Calculated properties

DD-r²SCANH gives AgS₂Sb (space group No. 62) (+1% (010) biaxial strain) a calculated minimum direct band gap of 1.955 eV. In the lab, unstrained AgS2Sb (miargyrite, monoclinic, Cc) shows a band gap of 1.72 eV (powder, diffuse reflectance spectroscopy).